| compound | symmetry | system | theory | remark | result | experiment |
|---|---|---|---|---|---|---|
| ordered Ta0.25Nb0.75P | #6 | +0.5% uniaxial strain along [001] | PBE | - | density of states within about 0.2 eV of the Fermi level 0.708 states/eV per atom; energy relative to the unstrained cell 0.283 meV/atom; uniaxial stress, positive in tension 0.973 GPa | - |
| Ba2HfTe4 | I4/mmm | - | PBE | - | shear modulus (Hill average) 16.82 GPa; Young's modulus (Hill average) 44.18 GPa; elastic constant C11 75.65 GPa; elastic constant C12 20.26 GPa; elastic constant C13 23.77 GPa; elastic constant C33 67.76 GPa | - |
| PbSb2O6 | #162 | +1.5% biaxial strain in the (11-20) plane, other dimensions held | PBE | - | mean distance to the nearest neighbour 2.091 Å; shortest distance from Sb to its first shell of neighbours 2.022 Å; longest distance from Sb to its first shell of neighbours 2.030 Å | - |
| ZrLi | #221 | on the lattice of ZrRu | PBEsol | - | bulk modulus 77 GPa | - |
| Pd3Ni5 | #6 | +1.2% biaxial strain in the (001) plane | MEAM (force field) | - | volume 12.8 Å³/atom | - |
| In5ScN6 | P31m | - | SCAN | - | volume 15.4 Å³/atom | - |
| V2H | C2/m | +2% biaxial strain in the (001) plane | PET-OMAD-S (machine-learned potential) | - | energy relative to the unstrained cell 5.280 meV/atom; mean in-plane stress, positive in tension 4.594 GPa | - |
| V2O5 | - | sheet, +2.4% uniaxial strain along a shortest lattice vector | PBE | - | electron affinity 6.77 eV | - |
| TiNbGe2Si2 | C2 | - | LAK | - | calculated band gap 0.00 eV | - |
| RbScTiO4 | #107 | - | MACE-MPA-0 (machine-learned potential) | - | volume 15.4 Å³/atom | - |
| Cs2MnTe2 | #72 | -1.5% uniaxial strain along [010] | MACE-MPA-0 (machine-learned potential) | - | volume 44.4 Å³/atom | unstrained Cs2MnTe2 (Ibam): volume 43.20 Å³/atom (diffraction) |
| CdO | #225 | at 3 GPa | PBEsol | without LO-TO splitting | highest zone-center phonon frequency 272 cm-1 | CdO (rocksalt, Fm-3m) at ambient pressure: highest zone-centre phonon 262 cm⁻¹ (infrared measurements) |
| GeBi2Sb2Te7 | P3m1 | - | rev-vdW-DF2 | - | lattice constant a 4.346 Å; lattice constant c 23.84 Å; density 6.929 g/cm³; mean distance to the nearest neighbour 3.054 Å | - |
| Mg4S2SeTe | P3m1 | - | HSE06 | - | calculated band gap 2.27 eV | - |
| ordered HgS0.5Se0.5 | #160 | on the lattice of Cd2SSe | MACE-MPA-0 (machine-learned potential) | without LO-TO splitting | highest zone-center phonon frequency 230 cm-1 | - |
| Cd6S5Se | #8 | - | RPBE | - | mean electron effective mass 0.12 m_e | - |
| PtNiSi | F-43m | at 15 GPa | PET-OMat-S (machine-learned potential) | without LO-TO splitting | highest zone-center phonon frequency 309 cm-1 | - |
| Co2NiCu | #139 | - | PW91 | - | calculated band gap 0.00 eV | - |
| LiMgPtSn | #216 | - | optB88-vdW | - | lowest optical phonon at the zone centre (negative if imaginary) 112.7 cm⁻¹ | - |
| Zr3Si3N8 | #146 | - | PET-MAD-S 1.6 (machine-learned potential) | without LO-TO splitting | highest zone-center phonon frequency 911 cm-1 | - |
| In8WSSe6 | P3m1 | at 1 GPa | r²SCAN+rVV10 | - | volume 27.2 Å³/atom | - |
| IrZrP2 | #129 | - | SevenNet-0 (machine-learned potential) | - | volume 16.0 Å³/atom | - |
| YCI | - | sheet, -1.2% biaxial strain in its plane | rSCAN | - | density of states within about 0.2 eV of the Fermi level 0.311 states/eV per atom | - |
| cubic PbZrO3 | - | - | vdW-DF | - | shear modulus (Hill average) 76.05 GPa; Young's modulus (Hill average) 194.5 GPa; elastic constant C11 275.0 GPa; elastic constant C12 82.21 GPa; elastic constant C44 64.87 GPa | C11 212 GPa (cubic perovskite, single crystal, paraelectric phase, 151 K above Tc, slightly clamped, Brillouin light scattering), C44 71.3 GPa (cubic perovskite, single crystal, paraelectric phase, about 151 K above the antiferroelectric transition, Brillouin light scattering) |